Calculated properties

| Compound | Space group | System | Theory | Remark | E_vac − E_VBM [eV] | observed |
|---|---|---|---|---|---|---|
| bismuth telluride (Bi2Te3) | - | free-standing 2D crystal | r2SCAN+D4 | - | 5.62 | - |
| GaAl3PAs3 | Cm | (010) surface, 10.0 Å film | SCAN | - | 5.58 | - |
| ordered Ga0.5Al0.5N | P3m1 | (11-20)-oriented surface, 6.3 Å thick layer | DFT-LDA | - | 6.15 | - |
| S3Sb2 | Pnma | free-standing 2D crystal, 1L nanosheet | HSE06@PBE | - | 5.73 | - |
| Ge2SSe | P21/m | sheet, 4 layers | rVV10 | - | 4.93 | Ge2SSe (alloy, Pnma): ionisation energy = 5.6 eV (XPS) |
| SeTeW | P63mc | free-standing 2D crystal, 1L nanosheet | rVV10 | doubtful | 4.72 | - |
| zirconium tin platinum selenide (ZrSn2PtSe8) | P2/m | free-standing 2D crystal, 2 layers thick | DFT (PBEsol) | - | 5.81 | - |
| CaCdS2O8 | Amm2 | (010) surface, 3.5 Å film | DFT (PBEsol) | - | 7.31 | - |